Crystal & Symmetry & System & Theory & Calculated band gap [eV] & expt. \\
\hline
TiPdSi$_{2}$ & Pmn2$_{1}$ & (100) slab, 3.9 Å thick & DFT (PBEsol) & 0.00 & - \\
delafossite PdCoO2 & R-3m & (10-10) surface, 6.6 Å film & DFT (PBEsol) & 0.00 & bulk PdCoO2 (delafossite, R-3m): band gap = 0 eV (metallic, no gap) \\
4H-Ge & - & - & DFT (r2SCAN) & 0.24 & - \\
Hf2PtCu & P4/mmm & (110) surface, 9.4 Å film & DFT (PBE) & 0.00 & - \\